Calculated properties

formula, space group, case, method, remark, result, experiment
ferroelectric LN, "R3c, rhombohedral", "neutral missing lithium atom (VLi), 40-atom cell, μi = μi(pure element)", r²SCAN, -, formation energy 5.68 eV, -
TaNbC₂, "R3̄m, rhombohedral", "(010)-oriented surface, 9.4 Å thick film", PBE, doubtful: it includes the strain energy of another functional's geometry, surface energy 3.20 J/m², -
SnZrS₂Se₂, "P3m1, trigonal", "neutral antisite tin on the selenium sublattice (SnSe) (next to 3 Sn), 24-atom cell, μi = μi(pure element)", LDA, doubtful: it includes the strain energy of another functional's geometry, formation energy 1.29 eV, -
CsAuI₂Cl, "I4/mmm, tetragonal", -, MACE-MPA-0 (machine-learned potential), doubtful: the cell and its end members may not have kept one structure, energy of mixing from CsAuCl3 and CsAuI3 in the I4/mmm structure 1.642 meV/atom, -
KNi2In9, P6/mmm, -, PBEsol, -, formation energy -0.15 eV per atom, -
tantala (Ta₂O₅), "Pmmn, orthorhombic", -, HSE06@PBE, -, calculated smallest direct gap 4.708 eV, "Ta2O5 (Amm2): band gap = 4.0 eV (powder, diffuse reflectance)"
rock-salt titanium mononitride, "Fm3̄m, cubic", "(110)-oriented surface, 8.9 Å thick film", PBE, -, work function 3.03 eV, TiN (Fm-3m): work function = 3.74 eV
Pt₂Si₃, "P6₃/mmc, hexagonal", "(0001)-oriented surface, 18.2 Å thick film", PBE, -, surface energy 1.11 J/m², -
PtNi₂Cu₂Al₅, "P3m1, trigonal", -, LDA, -, elastic constant C33 245.5 GPa; elastic constant C44 68.56 GPa; Poisson's ratio (Hill average) 0.296; longitudinal speed of sound in a polycrystal 5.830 km/s; transverse speed of sound in a polycrystal 3.138 km/s; elastic Debye temperature 435.6 K, -
Ti₃CuAl₂, "P2/m, monoclinic", "(001)-oriented surface, 6.8 Å thick film", PBEsol, doubtful: it includes the strain energy of another functional's geometry, surface energy 2.05 J/m², -
fluorite-type Al₂Cu, "Fm3̄m, cubic", "(110)-oriented surface, 12.3 Å thick film", PBE, doubtful, density of states within about 0.2 eV of the Fermi level 0.350 states/eV per atom, -
In8Te4Se3S, -, sheet, PBEsol, doubtful: the cell and its end members may not have kept one structure, energy of mixing from In2TeSe and In2TeS as such sheets -0.358 meV/atom, -
Ga₄TeSe₃, "P3m1, trigonal", "iodine on the selenium site (ISe) (site 1 of 3), doped at 1 in 12, biaxially strained by +2.4% in the (0001) plane", r²SCAN+rVV10, doubtful: it includes the strain energy of another functional's geometry, substitution energy 1.23 eV, -
TiCoCu₂, "Pmmm, orthorhombic", -, MACE-MPA-0 (machine-learned potential), -, volume 12.8 Å³ per atom, -
CsCrS₂, "R3̄m, rhombohedral", "(112̄0)-oriented surface, 5.5 Å thick film", HSE06, -, net magnetic moment 0.58 μB per atom, -
tantalum monocarbide (TaC), "I4/mmm, tetragonal", "(001) biaxial strain, ε∥ = -1.6%", PBE, -, density of states within about 0.4 eV of the Fermi level 0.306 states/eV per atom, -
Cd2TeS, P-4m2, -, LDA, -, volume 28.3 Å³ per atom, -
CdZn4Se5, I-4m2, "(100) surface, 4.0 Å film", PBE, doubtful: it includes the strain energy of another functional's geometry, surface energy 0.28 J/m², -
Mn3Co, Pm-3m, -, MEAM (force field), -, bulk modulus 156 GPa, -
Na₃AsSe₃, "P2₁3, cubic", "sulfur on the selenium site (SSe), 1 out of 12", PBE, doubtful: it includes the strain energy of another functional's geometry, substitution energy -0.13 eV, -
3R-molybdenum disulphide, "R3m, rhombohedral", "freestanding sheet, 3L", rev-vdW-DF2, -, hole mass (harmonic mean over directions) 0.868 m_e, -
ZrSSe, "P6̄m2, hexagonal", "neutral missing selenium atom (VSe), supercell of 24 atoms", GFN1-xTB (tight binding), doubtful: it relaxed to a cell whose proportions differ from the given one's by over 8%, density of states within about 0.4 eV of the Fermi level 0.647 states/eV per atom, -
HfTiGa₄, "I4̄m2, tetragonal", "indium on the gallium site (InGa) (next to 6 Ga, 2 Hf and 4 Ti), 1 out of 16", PBEsol, -, substitution energy 0.71 eV, -
TaW2ZrSe8, Pmm2, -, PBE+D3(BJ), -, formation energy -0.72 eV per atom, -
Li₄PH, "I4₁/a, tetragonal", "(001)-oriented surface, 6.0 Å thick film", PBEsol, -, surface energy 0.73 J/m², -
LaB2C2, P4/mbm, -, PBE, -, formation energy -0.50 eV per atom, -
InVO₃, "R3c, rhombohedral", -, PET-OMat-S (machine-learned potential), -, shear modulus (Hill average) 56.43 GPa; Young's modulus (Hill average) 152.6 GPa; elastic constant C11 273.3 GPa; elastic constant C12 164.6 GPa; elastic constant C13 119.7 GPa; elastic constant C33 221.1 GPa, -
PdNi₂, "Immm, orthorhombic", "(100)-oriented surface, 6.6 Å thick film", BLYP, doubtful: it includes the strain energy of another functional's geometry, surface energy 1.60 J/m², -
TaWS₂Se₂, "P3m1, trigonal", -, PBE+D3(BJ), -, lattice constant a 3.289 Å; lattice constant c 12.35 Å, -
HgZnTe₂, "P3m1, trigonal", "neutral missing tellurium atom (VTe) (site 3 of 6), supercell of 36 atoms", PBE, -, mean outward shift of the defect site's first shell of neighbours -0.357 Å; largest shift of a host atom 0.763 Å, -
Sc4COCl4, -, "neutral Cl vacancy (site 1 of 2) in a sheet, 20-atom cell, from the pure elements", PW91, doubtful: it includes the strain energy of another functional's geometry, formation energy 4.12 eV, -
SrSbSe₃, "R3̄, rhombohedral", "freestanding sheet, 2L", HSE06@PBE, -, calculated smallest direct gap 2.387 eV, -